Sr6Ca2N4Se (R3m), +1.6% biaxial strain in the (0001) plane | r²SCAN | average volume per atom: 27.3 Å3/atom
Ga1 La1 Pd2 (#166) | GGA-PBEsol | average volume per atom: 20.1 Å3/atom
La2ZnNiO6 (R-3) | GGA-PBEsol | average volume per atom: 11.3 Å3/atom
ordered GaTe0.5S0.5 (#186), +1.6% biaxial strain in the (0001) plane | r2SCAN+D4 | average volume per atom: 26.6 Å3/atom
SiTe2 (Ibam), -0.75% biaxial strain in the (001) plane | rVV10 | average volume per atom: 34.1 Å3/atom
zinc-blende GaP (F-43m) | AFQMC | average volume per atom: 20.1 Å3/atom [lab value: volume = 20.24 Å³/atom (diffraction)]
Ba2 Ca1 S3 (#71) | PET-OMAD-S (machine-learned potential) | average volume per atom: 28.7 Å3/atom
In2 N4 Si1 Zn1 (#121) | SOGGA | average volume per atom: 12.6 Å3/atom
Ag1 Ca1 Cu1 Si2 (#119), at 4.5 GPa | PET-MAD-S 1.6 (machine-learned potential) | average volume per atom: 16.8 Å3/atom
Al4 As1 Bi1 Sb2 (#160) | HSE | average volume per atom: 28.3 Å3/atom
Al2 Ga2 N3 P1 (#35) | r²SCAN | average volume per atom: 13.0 Å3/atom
Hf1 Ta2 W3 (#65) | GGA-PBEsol | average volume per atom: 16.9 Å3/atom
C2 Mn1 N2 S2 (#2) | rVV10 | average volume per atom: 17.6 Å3/atom [lab value: C2 Mn1 N2 S2 (C2/m): volume = 18.02 Å³/atom (2 K, diffraction)]
Nb4AlC2As (P-6m2) | BEEF-vdW | average volume per atom: 14.6 Å3/atom
Ga1 In3 S2 Se2 (#160) | rVV10 | average volume per atom: 27.6 Å3/atom
lead dioxide (#12), +3% uniaxial strain along [010] | GGA-PBEsol | average volume per atom: 14.8 Å3/atom [lab value: unstrained PbO2 (P42/mnm): volume = 13.88 Å³/atom (diffraction)]
Au8 Co1 Cu1 (#65) | PET-OMat-S (machine-learned potential) (remark: not the ground state; doubtful: it relaxed to a cell whose proportions differ from the given one's by over 8%) | average volume per atom: 16.7 Å3/atom
IrPtCu6 (P4/mmm) | r2SCAN+SOC | average volume per atom: 12.4 Å3/atom
F8 La1 Sr1 Y1 (#5) | PET-MAD-S 1.6+D3(BJ) (machine-learned potential) | average volume per atom: 14.0 Å3/atom
Ca2 Se3 Sr1 (#164) | OFR2 | average volume per atom: 26.8 Å3/atom
B2 C2 Ca1 (#140) | r²SCAN | average volume per atom: 10.6 Å3/atom
Ge2 Hf1 O8 Ti1 (#82), at 2 GPa | PET-OMat-S (machine-learned potential) | average volume per atom: 10.1 Å3/atom
Br6 Ca1 La1 Na1 (#143), -0.75% biaxial strain in the (11-20) plane | PET-OMat-S (machine-learned potential) | average volume per atom: 28.6 Å3/atom
γ-TiCu (#129), +1.2% biaxial strain in the (100) plane | EAM (force field) | average volume per atom: 14.9 Å3/atom [lab value: unstrained TiCu (P4/nmm): volume = 14.22 Å³/atom (diffraction)]